r²SCAN run on Pt9Si (C2/m) finished: mean atomic volume = 15.5 A^3/atom
r2SCAN+U run on monoclinic Ca2Cu3Mn3Ti2Tc6O24 (P2) finished: mean atomic volume = 10.7 A^3/atom
r2SCAN+rVV10 run on monoclinic SiTe2 (P21/c), ISPIN = 1 finished: mean atomic volume = 33.7 A^3/atom
r2SCAN+rVV10 run on orthorhombic zinc iron gold selenide (ZnFeAuSe3) (Pca21) finished: mean atomic volume = 23.6 A^3/atom
r²SCAN run on orthorhombic manganese silver germanide (Mn5AgGe4) (Pbcm) finished: mean atomic volume = 15.0 A^3/atom
r2SCAN+rVV10 run on YBiHfO5 (Pbca) finished: mean atomic volume = 14.2 A^3/atom
r²SCAN run on orthorhombic Mn-Au-Sn compound MnAu2Sn3 (C2221) finished: mean atomic volume = 22.4 A^3/atom
r²SCAN run on tetragonal chromium zinc boride (Cr3ZnB) (I4/mmm) finished: mean atomic volume = 11.8 A^3/atom
r2SCAN+U run on monoclinic copper vanadium oxide (CuV4O11) (Cm) finished: mean atomic volume = 11.5 A^3/atom
r²SCAN run on monoclinic barium indium zirconium selenide (BaIn2ZrSe6) (C2/m) finished: mean atomic volume = 27.9 A^3/atom
r²SCAN run on tetragonal lithium mercury oxide (LiHgO) (I4/mmm) finished: mean atomic volume = 17.0 A^3/atom
r²SCAN run on tetragonal Mn-Cu-Ga compound Mn6Cu2Ga (I4/mmm) finished: mean atomic volume = 13.7 A^3/atom
r2SCAN+rVV10 run on orthorhombic bismuth rhodium sulfide (BiRh3S6) (P212121) finished: mean atomic volume = 18.2 A^3/atom
r2SCAN+U+rVV10 run on high-temperature clinoenstatite (MgSiO3), ISPIN = 1 finished: mean atomic volume = 10.7 A^3/atom; vs experiment: MgSiO3 (Pbca): volume 10.43 Å³/atom (diffraction)
r2SCAN+U run on HoCdMnScO6 (R3) finished: mean atomic volume = 11.5 A^3/atom
r²SCAN run on monoclinic zirconium chromium silicide (Zr8Cr7Si15) (C2) finished: mean atomic volume = 15.2 A^3/atom
r²SCAN run on tetragonal Zr-Fe compound Zr2Fe (I4/mmm) finished: mean atomic volume = 18.8 A^3/atom; vs experiment: Zr2Fe (I4/mcm): volume 19.01 Å³/atom (diffraction)
r2SCAN+rVV10 run on monoclinic bismuth zinc zirconium oxide (Bi2ZnZrO6) (P21) finished: mean atomic volume = 13.7 A^3/atom
HSE run on CuRh2O4 (I41/amd) finished: mean atomic volume = 10.7 A^3/atom; vs experiment: volume 10.76 Å³/atom (295 K, diffraction)
r2SCAN+U run on trigonal indium zirconium ruthenium oxide (InZrRuO6) (P312) finished: mean atomic volume = 12.0 A^3/atom
r²SCAN run on triclinic copper zinc oxide (Cu3ZnO4) (P-1) finished: mean atomic volume = 10.1 A^3/atom
r²SCAN run on tetragonal barium actinium manganese oxide (BaAc3Mn4O12) (I4/mmm) finished: mean atomic volume = 12.3 A^3/atom
r2SCAN+rVV10 run on rhombohedral ordered AlGe0.5Si0.5Te3 (R3) finished: mean atomic volume = 29.2 A^3/atom
GGA-PBEsol run on tetragonal scandium vanadium nitride (ScVN2) (I41/amd) finished: mean atomic volume = 9.7 A^3/atom